Mg2H3(BH4) in C2, #5 | hybrid DFT (HSE06) | theoretical lowest direct bandgap 5.22 eV | mass density 0.88 g/cm^3 | energy relative to competing phases 47 meV/atom
lead sulfite in Pnma, #62 | hybrid DFT (HSE06) | theoretical lowest direct bandgap 5.05 eV
Ba2MgP2 in Ibam | DFT-PBE | theoretical lowest direct bandgap 0.70 eV
copper germanium selenide in Cc, #9 | hybrid DFT (HSE06) | theoretical lowest direct bandgap 0.61 eV | mass density 5.53 g/cm^3 | energy relative to competing phases -20 meV/atom [lab value: band gap 0.81 eV (300 K, optical absorption edge); Cu2GeSe3 (tetragonal): density 5.57 g/cm³ (300 K)]
sodium selenide in P63/mmc, #194 | HSE06+D3 | theoretical lowest direct bandgap 2.71 eV | mass density 2.83 g/cm^3 | energy relative to competing phases 182 meV/atom [lab value: Na2Se (Fm-3m): density 2.625 g/cm³ (283 K)]
IrSeI in C2/m, #12 | hybrid DFT (HSE06) | theoretical lowest direct bandgap 1.64 eV
Rb2BaPt2Te4 in Immm, #71 | hybrid DFT (HSE06) | theoretical lowest direct bandgap 1.51 eV
BaHB2O4(OH) in P1, #1 | hybrid DFT (HSE06) | theoretical lowest direct bandgap 7.25 eV
Be(BF4)2 in C2 | hybrid DFT (HSE06) | theoretical lowest direct bandgap 10.58 eV
CuBS2 in Pna21 | hybrid DFT (HSE06) | theoretical lowest direct bandgap 3.51 eV [lab value: CuBS2 (I-42d): band gap 3.61 eV (powder, UV-Vis diffuse reflectance)]
Ra2SbBr in R-3m, #166 | HSEsol | theoretical lowest direct bandgap 1.60 eV | mass density 6.06 g/cm^3 | energy relative to competing phases 11 meV/atom
cesium tetrafluoroberyllate in Pnma, #62 | DFT (r2SCAN) | theoretical lowest direct bandgap 7.90 eV
FrAtBr in P4mm, #99 | DFT (r2SCAN) | theoretical lowest direct bandgap 1.66 eV
lutetium oxyhydride in F-43m, #216 | hybrid DFT (HSE06) | theoretical lowest direct bandgap 5.61 eV
Ba4Fe3O7 in Imm2 | r2SCAN+U | theoretical lowest direct bandgap 0.85 eV
As2TeSe2 in C2, #5 | DFT (r2SCAN) | theoretical lowest direct bandgap 1.32 eV